## CaCuO$_{2}$ [P4/mmm], [110] axis strained by +1.5%, remaining dimensions unchanged
PBEsol results
remark: without LO-TO splitting
highest Γ-point phonon frequency: 575 cm^-1
observed: CaCuO2 (infinite-layer, P4/mmm): highest zone-centre phonon = 573 cm⁻¹ (film, 300 K, infrared reflectivity)

## Pd$_{3}$InSnBi [R3]
MACE-MPA-0 (machine-learned potential) results
remark: without LO-TO splitting
highest Γ-point phonon frequency: 164 cm^-1

## Lu2SbTe [R3m]
PBEsol results
remark: without LO-TO splitting
highest Γ-point phonon frequency: 164 cm^-1

## CaAc2O4 [I4/mmm]
PBEsol results
remark: without LO-TO splitting
highest Γ-point phonon frequency: 642 cm^-1

## Ba2Ag5BiSe5S [Cm]
r²SCAN results
remark: without LO-TO splitting
highest Γ-point phonon frequency: 230 cm^-1

## CsCu$_{3}$S$_{2}$ [P$\bar{3}$m1]
r²SCAN results
remark: without LO-TO splitting
highest Γ-point phonon frequency: 435 cm^-1

## TiZrGe [I4/mmm]
MACE-MPA-0 (machine-learned potential) results
remark: without LO-TO splitting
highest Γ-point phonon frequency: 235 cm^-1

## ordered Sn$_{0.75}$Ge$_{0.25}$O$_{2}$ [P$\bar{4}$m2]
r²SCAN+D3(BJ)-ATM results
remark: without LO-TO splitting
highest Γ-point phonon frequency: 798 cm^-1

## AsOF [P2$_{1}$]
r²SCAN+D3(BJ) results
remark: without LO-TO splitting
highest Γ-point phonon frequency: 802 cm^-1

## ordered In$_{0.25}$Ga$_{0.5}$Al$_{0.25}$Sb [Amm2], (100) biaxial strain, ε$_{∥}$ = -3%, ε$_{⊥}$ = 0
PBEsol results
remark: without LO-TO splitting
highest Γ-point phonon frequency: 333 cm^-1

## HP1-SiS$_{2}$, at a pressure of 2 GPa
PET-OMAD-S+D3(BJ) (machine-learned potential) results
remark: without LO-TO splitting
highest Γ-point phonon frequency: 602 cm^-1
observed: SiS2 (bulk chain structure of edge-sharing tetrahedra, Ibam) at ambient pressure: highest zone-centre phonon = 630 cm⁻¹ (Raman)

## KHfO$_{3}$ [C2/m]
r²SCAN results
remark: without LO-TO splitting
highest Γ-point phonon frequency: 951 cm^-1